Formula  Symmetry  System  experiment  Theory  Volume [Å³/atom]
AuIn2  Pnma  ε_biax = -3% in the (001) plane  unstrained AuIn2 (Fm-3m): volume = 22.91 Å³/atom (diffraction)  r²SCAN  22